{"compound": "orthorhombic As1 Pd1 Sr1", "space_group": "No. 63", "method": "r2SCAN+rVV10", "mean atomic volume [A^3/atom]": 23.4}
{"compound": "Sn2AlNbO6", "space_group": "Pmm2", "method": "HSE06", "mean atomic volume [A^3/atom]": 12.8}
{"compound": "Y3HfCu2", "space_group": "P4/mmm", "method": "PET-OMat-S (machine-learned potential)", "mean atomic volume [A^3/atom]": 22.7}
{"compound": "NaYO2", "space_group": "P63/mmc", "system": "+2% uniaxial strain along [11-20]", "method": "r²SCAN", "mean atomic volume [A^3/atom]": 14.2, "observed": "unstrained NaYO2 (C2/c): volume 13.62 Å³/atom (diffraction)"}
{"compound": "cubic Hf1 Nb3 P4", "space_group": "No. 221", "method": "PET-OMAD-S (machine-learned potential)", "mean atomic volume [A^3/atom]": 16.3}
{"compound": "Ga3NSb2", "space_group": "I-4m2", "method": "PET-OMAD-S (machine-learned potential)", "mean atomic volume [A^3/atom]": 21.6}
{"compound": "monoclinic Cd5 S1 Se1 Te3", "space_group": "No. 8", "method": "HISS", "mean atomic volume [A^3/atom]": 31.3}
{"compound": "Ir2AlGa", "space_group": "Fm-3m", "method": "rSCAN", "mean atomic volume [A^3/atom]": 13.7}
{"compound": "cubic Co4 Mg1 Y1", "space_group": "No. 216", "method": "r²SCAN", "mean atomic volume [A^3/atom]": 14.4}
{"compound": "cubic In2 Li1 Ru1", "space_group": "No. 225", "method": "r2SCAN+SOC", "mean atomic volume [A^3/atom]": 16.9, "observed": "volume 16.69 Å³/atom (diffraction)"}
{"compound": "fcc Ag", "method": "PET-OMAD-S (machine-learned potential)", "mean atomic volume [A^3/atom]": 16.6, "observed": "volume 16.87 Å³/atom (diffraction)"}
{"compound": "tetragonal Cs1 Na2 Nb1 O4", "space_group": "No. 121", "method": "r2SCAN+D3(BJ)", "mean atomic volume [A^3/atom]": 17.6}
{"compound": "orthorhombic C6 Ge1 Si5", "space_group": "No. 25", "method": "WC", "mean atomic volume [A^3/atom]": 10.7}
{"compound": "orthorhombic Co1 Pt1 Ru1 V1", "space_group": "No. 47", "method": "PBEsol", "mean atomic volume [A^3/atom]": 12.7}
{"compound": "tetragonal B2 Mg1 S4", "space_group": "No. 87", "method": "r²SCAN", "mean atomic volume [A^3/atom]": 17.5}
{"compound": "tetragonal Ir3 Mg1 Nb2", "space_group": "No. 123", "method": "HISS", "mean atomic volume [A^3/atom]": 15.4}
{"compound": "orthorhombic Cu2 Si1", "space_group": "No. 71", "method": "PBEsol", "mean atomic volume [A^3/atom]": 11.9}
{"compound": "GeSi6C", "space_group": "R3m", "system": "+1.6% uniaxial strain along [1-100]", "method": "HSE06", "mean atomic volume [A^3/atom]": 18.2}
{"compound": "AgCuAl2", "space_group": "I-4m2", "method": "LDA", "mean atomic volume [A^3/atom]": 14.3}
{"compound": "Sr2ScSbO6", "space_group": "R-3", "method": "HSE06", "mean atomic volume [A^3/atom]": 13.0}
{"compound": "rhombohedral Bi2 Ga7 P3 Sb2", "space_group": "No. 160", "method": "r2SCAN0+SOC", "mean atomic volume [A^3/atom]": 25.4}
{"compound": "Ni2SiO4 spinel", "system": "+1.6% biaxial strain in the (110) plane", "method": "SevenNet-0 (machine-learned potential)", "mean atomic volume [A^3/atom]": 9.8, "observed": "unstrained Ni2SiO4 (Fd-3m): volume 9.30 Å³/atom (293 K, diffraction)"}
{"compound": "rhombohedral Hf1 Na2 O6 W1", "space_group": "No. 148", "method": "PBEsol", "mean atomic volume [A^3/atom]": 12.0}
{"compound": "rhombohedral Cd4 S1 Te4 Zn1", "space_group": "No. 160", "system": "-1.5% biaxial strain in the (11-20) plane", "method": "LDA", "mean atomic volume [A^3/atom]": 29.9}
{"compound": "tetragonal Mg1 S2 Se1 Zn2", "space_group": "No. 119", "method": "r²SCAN", "mean atomic volume [A^3/atom]": 21.6}
{"compound": "MgGeP2O8", "space_group": "C2/m", "method": "r2SCAN-L", "mean atomic volume [A^3/atom]": 10.4}
{"compound": "Sc2ZnAl", "space_group": "P4/mmm", "system": "+3% biaxial strain in the (110) plane", "method": "HSE06", "mean atomic volume [A^3/atom]": 19.9}
{"compound": "tetragonal Ba1 Cd1 Ga3", "space_group": "No. 107", "method": "r²SCAN", "mean atomic volume [A^3/atom]": 24.0}
{"compound": "ZrNbWPd", "space_group": "Immm", "system": "-2% uniaxial strain along [010]", "method": "r²SCAN", "mean atomic volume [A^3/atom]": 17.2}
{"compound": "monoclinic Au1 O2 Pd1", "space_group": "No. 10", "method": "r²SCAN", "mean atomic volume [A^3/atom]": 13.8}
{"compound": "ZrRuNiAl", "space_group": "F-43m", "method": "PET-OMat-S (machine-learned potential)", "mean atomic volume [A^3/atom]": 15.0}
{"compound": "orthorhombic In1 Mg1 Zr2", "space_group": "No. 65", "method": "HISS", "mean atomic volume [A^3/atom]": 21.8}